InAu₅S₄ (P-1) was studied in GGA-PBEsol, where its volume equals 21.5 Å³/atom.
VNbSe₅ (P4/nmm) was studied in r²SCAN, where its volume equals 28.6 Å³/atom.
Within GGA-PBEsol, Rb2AgAuCl5F (Fmm2) is found to have a volume of 25.8 Å³/atom.
V₄Ti₃Nb₂ (P-3m1) (biaxially strained by -1% in the (0001) plane) was studied in HISS, where its volume equals 15.3 Å³/atom.
Co2PdSiO4 (Fmm2) (+1.5% biaxial strain in the (001) plane) was studied in MACE-MPA-0 (machine-learned potential), where its volume equals 12.4 Å³/atom.
Within GGA-PBEsol, AlIn₂Sb₃ (I4/mmm) is found to have a volume of 26.0 Å³/atom.
SrBaCl₄ (P4/mmm) (biaxially strained by +2.4% in the (110) plane) was studied in GGA-PBEsol, where its volume equals 30.5 Å³/atom.
Zn₇STe₆ (R-3m) was studied in r²SCAN, where its volume equals 22.5 Å³/atom.
FeS₆F₂ (P-1) ((001)-layered antiferromagnetic order) was studied in rev-vdW-DF2, where its volume equals 18.6 Å³/atom.
Within MACE-MPA-0+D3(BJ) (machine-learned potential), Ga₂In₅PSb₆ (R3m) (biaxially strained by +2% in the (0001) plane) is found to have a volume of 32.5 Å³/atom.
yttrium monocarbide (YC) (Cmcm) was studied in LDA, where its volume equals 15.3 Å³/atom.
Within MACE-MPA-0 (machine-learned potential), Ni₂Zr₂GeSb (I-42d) is found to have a volume of 18.1 Å³/atom.
Within PET-MAD-S 1.6+D3(BJ) (machine-learned potential), Nb3VS10 (Pm) is found to have a volume of 26.7 Å³/atom.
Within AM05, Ba3MgTa2O9 (P-3m1) (at 9 GPa) is found to have a volume of 12.8 Å³/atom. Experiment gives Ba3MgTa2O9 (P-3m1) at ambient pressure a volume of 13.65 Å³/atom (diffraction).
Within MEAM (force field), carborundum (SiC) (P-4m2) is found to have a volume of 10.4 Å³/atom. As measured, SiC (R3m) has a volume of 10.36 Å³/atom (diffraction).
B₃N (Cmmm) was studied in rev-vdW-DF2, where its volume equals 14.9 Å³/atom.
Within SOGGA11, ZnRu₃Ge₂ (P4/mmm) (under 9 GPa) is found to have a volume of 13.5 Å³/atom.
Within GFN1-xTB (tight binding), 1T-NbSe2 (P-3m1) is found to have a volume of 17.3 Å³/atom. Experimentally, NbSe2 (P-6m2) has a volume of 21.56 Å³/atom (diffraction).
Mg₇SnS₆Se₂ (P3m1) was studied in HSE06, where its volume equals 24.7 Å³/atom.
Within HSE06, Pd₇Mo (I4/mmm) is found to have a volume of 14.8 Å³/atom.
Within r²SCAN, CsGeO₆Cl (P312) is found to have a volume of 14.8 Å³/atom.
Zn₂CuBa (Cmcm) (uniaxially strained by +1.5% along [100]) was studied in PET-OMat-S (machine-learned potential), where its volume equals 23.4 Å³/atom.
Ni₇Fe₃ (C2/m) was studied in MEAM (force field), where its volume equals 11.3 Å³/atom.
Na₂H₄InO₄Br (P4/nmm) was studied in r²SCAN, where its volume equals 13.5 Å³/atom.
carbon dioxide (CO₂) (P4₂/mnm) (under 2 GPa) was studied in r2SCAN+D3(BJ), where its volume equals 12.0 Å³/atom. Measurements on CO2 (Pa-3) at ambient pressure find a volume of 14.82 Å³/atom (150 K, diffraction).
Ni₂Ag₇ (Fmmm) was studied in r²SCAN, where its volume equals 15.7 Å³/atom.
Within GGA-PBEsol, magnesium orthogermanate (Mg₂GeO₄) (I-42d) is found to have a volume of 12.1 Å³/atom. In the lab, Mg2GeO4 (Fd-3m) shows a volume of 10.01 Å³/atom (diffraction).
PtFe₂Mn₃ (P3m1) was studied in r²SCAN (remark: not the ground state), where its volume equals 14.3 Å³/atom.
Within GGA-PBEsol, ScMn2In4 (I4/mmm) is found to have a volume of 19.2 Å³/atom.
Within r2SCAN+rVV10, ScFeO3 (P4mm) is found to have a volume of 11.9 Å³/atom.
Within SOGGA, NiMo₄Ru (P3m1) is found to have a volume of 14.3 Å³/atom.
Within r²SCAN, HfSiC₂ (Pmm2) is found to have a volume of 12.4 Å³/atom.